## Cs2TiTe3 (Cmcm)
r2SCAN+rVV10 results
energy of formation: -1.2 eV per atom

## CrNa$_3$F$_6$ (R$\bar{3}$, no. 148)
HSE06 results
energy of formation: -3.0 eV per atom

## GeSiB$_5$ (C2, no. 5)
r2SCAN+rVV10 results
energy of formation: 0.0 eV per atom

## SnSrF$_4$ (P4/nmm, no. 129)
r²SCAN results
energy of formation: -3.3 eV per atom

## CsAg (Fm-3m)
r2SCAN+rVV10 results
energy of formation: 0.2 eV per atom

## V$_2$OF$_9$ (Cm, no. 8)
r2SCAN+U+rVV10 results
energy of formation: -2.6 eV per atom

## Be$_3$GeS$_5$ (C222$_1$, no. 20)
r²SCAN results
energy of formation: -0.9 eV per atom

## Na$_3$C$_4$S (P3m1, no. 156)
r2SCAN+rVV10 results
energy of formation: -0.4 eV per atom

## Nb$_4$MgNa$_2$O$_8$ (P2/c, no. 13)
HSE06 results
energy of formation: -2.5 eV per atom

## nine-layer rhombohedral RuBaO$_3$
r²SCAN results
energy of formation: -2.0 eV per atom

## Fe3Co4Ga (Im-3m)
r²SCAN results
energy of formation: -0.2 eV per atom

## PdGe$_2$ (Fm$\bar{3}$m, no. 225)
r²SCAN results
energy of formation: -0.1 eV per atom

## Ni$_3$Co$_6$Fe (P4/mmm, no. 123)
r²SCAN results
energy of formation: 0.0 eV per atom

## NaTl2ScF6 (Fm-3m)
r²SCAN results
energy of formation: -3.1 eV per atom

## LiCuO2 (P63/m)
r2SCAN+U results
energy of formation: -1.2 eV per atom

## Y3BiO6 (R-3)
HSE06 results
energy of formation: -3.0 eV per atom

## Re$_6$Sr$_4$O$_{19}$ (P$\bar{3}$m1, no. 164)
r²SCAN results
energy of formation: -2.1 eV per atom

## Cu$_2$SCl (P$\bar{4}$m2, no. 115)
r²SCAN results
energy of formation: -0.5 eV per atom

## α-MoO$_3$ (Pnma, no. 62)
r2SCAN+U results
energy of formation: -1.9 eV per atom
lab value: formation enthalpy -180.3 kcal/mol, or -1.955 eV/atom (orthorhombic MoO3 type, 298 K)

## Nb3VO6 (C2221)
r2SCAN+U results
energy of formation: -2.6 eV per atom

## Ta$_3$HfLaCa$_3$O$_{14}$ (R$\bar{3}$m, no. 166)
HSE06 results
energy of formation: -3.3 eV per atom

## CdRbCsSiSe$_4$ (I222, no. 23)
r2SCAN+rVV10 results
energy of formation: -1.0 eV per atom

## Sc$_7$Se$_8$ (Fm$\bar{3}$m, no. 225)
r²SCAN results
energy of formation: -1.9 eV per atom

## ZnGaGeN3 (C2221)
r²SCAN results
energy of formation: -0.4 eV per atom

## Nb$_3$Ti$_6$AgO$_{20}$ (C2, no. 5)
HSE06 results
energy of formation: -2.9 eV per atom

## BeHf$_2$B (Amm2, no. 38)
PBEsol results
energy of formation: -0.4 eV per atom

## ε-FeSi (P213)
r²SCAN results
energy of formation: -0.3 eV per atom
lab value: formation enthalpy -80.39 kJ/mol (298 K, calorimetry by Körber and Oelsen)

## Li2Ge4S9 (Imm2)
r2SCAN+D4 results
energy of formation: -0.6 eV per atom

## CaCu4N2 (P42/mnm)
r²SCAN results
energy of formation: 0.1 eV per atom

## SnBa$_2$ (Fm$\bar{3}$m, no. 225)
r2SCAN+rVV10 results
energy of formation: -0.7 eV per atom

## HfRaSe$_3$ (Pnma, no. 62)
r2SCAN+rVV10 results
energy of formation: -1.9 eV per atom

## WLiSbO$_6$ (R3, no. 146)
r²SCAN results
energy of formation: -2.0 eV per atom